DFT results

In the lab, ReB2 (P63/mmc) shows a = 2.9, c = 7.478 Å (diffraction). When hexagonal ReB2 (space group P63/mmc) is calculated with PBE0, the a-axis length is 2.888 angstrom and the length of lattice vector c is 7.447 angstrom.
Experimentally, Li2S (Fm-3m) has a volume of 15.62 Å³/atom (diffraction). When antifluorite lithium sulfide is calculated with vdW-DF3-opt2, the mean atomic volume is 15 Å³ per atom.
We ran LAK on perovskite KNiF3 (space group Pm-3m) (remark: in its own antiferromagnetic order) and found that its total magnetic moment per atom is 0.0 μ_B/atom.
When goslarite (ZnSO4·7H2O) is calculated with vdW-DF3-opt2, the mean atomic volume is 9 Å³ per atom.
When KTaO3 (space group Pm-3m) is calculated with r2SCAN, the cohesion energy is 6.37 eV per atom.
In experiments on PbPt (P63/mmc), a = 4.26, c = 5.47 Å (B8_1). We ran HSE06+D3 on hexagonal PbPt (space group P63/mmc) and found that its a-axis length is 4.212 angstrom and its length of lattice vector c is 5.446 angstrom.
When EuSe2 (I4/mcm) is measured, the saturation moment per atom is 2.333 μB (tetragonal, single crystal, in a saturating field, 2 K, isothermal magnetisation). We ran r2SCAN+D4 on tetragonal europium diselenide (space group I4/mcm) and found that its total magnetic moment per atom is 2.3 μ_B/atom.
When tetragonal platinum manganese (space group P4/mmm) is calculated with r2SCAN, corrected for spin-orbit coupling, the enthalpy of formation is -0.7 eV per atom.
Measurements on NdN (Fm-3m) find a volume of 16.87 Å³/atom (diffraction). We ran r2SCAN+D4 on rock salt neodymium nitride and found that its mean atomic volume is 17 Å³ per atom.
When orthorhombic SnSr2S3F2 (space group Pnma) is calculated with r2SCAN+D4, the enthalpy of formation is -2.5 eV per atom.
We ran revPBE on fangite (Tl3AsS4) (remark: it relaxed far from the starting structure) and found that its enthalpy of formation is -0.3 eV per atom.
We ran r2SCAN-L on monoclinic tantalum trichloride (space group C2/m) and found that its Ta spin moment is 0.00 μB.
In experiments on MnCr2S4 (Fd-3m), the volume is 18.45 Å³/atom (diffraction). We ran vdW-DF-cx on spinel MnCr2S4 (space group Fd-3m) and found that its mean atomic volume is 18 Å³ per atom.
We ran SCAN on hexagonal titanium aluminum carbide 312 (space group P63/mmc) and found that its elastic stiffness constant C33 is 313 GPa, its elastic stiffness constant C44 is 127 GPa and its elastic stiffness constant C66 is 151 GPa.
When KF (Fm-3m) is measured, the electronic permittivity is 1.85 (square of refractive index). We ran HSEsol on cubic potassium fluoride (space group Fm-3m) and found that its ε_inf is 1.91.
Experiment gives NiPS3 (C2/m) an ordered moment of 1.05 μB (monoclinic layered honeycomb, for Ni, quoted from earlier experiment). When monoclinic nickel phosphorus trisulfide (space group C2/m) is calculated with HSEsol, the Ni spin moment is 1.51 μB.
We ran revPBE+D3 on cubic Fe4LaSb12 (space group Im-3) and found that its enthalpy of formation is -0.3 eV per atom.
In the lab, HfRh3 (Pm-3m) shows a volume of 14.96 Å³/atom (diffraction). When HfRh3 (space group Pm-3m) is calculated with SCAN, the mean atomic volume is 15 Å³ per atom.
We ran AM05 on tetragonal dimanganese boride (space group I4/mcm) and found that its Mn spin moment is 0.00 μB and its B spin moment is 0.00 μB.
When pyrite iron disulfide (space group Pa-3) is calculated with HSEsol, the total magnetic moment per atom is 0.0 μ_B/atom.
When monoclinic calcium titanium silicate (space group C2/c) is calculated with r2SCANh, the a-axis length is 6.562 angstrom, the lattice parameter b is 8.677 angstrom, the length of lattice vector c is 7.021 angstrom and the unit-cell angle β is 113.82 degrees.
Experiment gives CoPS3 (C2/m) an ordered moment of 3.5 μB (monoclinic layered, single crystal, for Co, 10 K, single-crystal neutron diffraction). When monoclinic cobalt phosphorus trisulfide (space group C2/m) is calculated with PBE, the Co spin moment is 0.79 μB.
Experimentally, TiBi12O20 (I23) has a volume of 16.09 Å³/atom (293 K, diffraction). We ran PBEsol on sillenite-type TiBi12O20 and found that its mean atomic volume is 16 Å³ per atom.
We ran vdW-DF-cx on B11 TiAu (space group P4/nmm) and found that its enthalpy of formation is -0.5 eV per atom.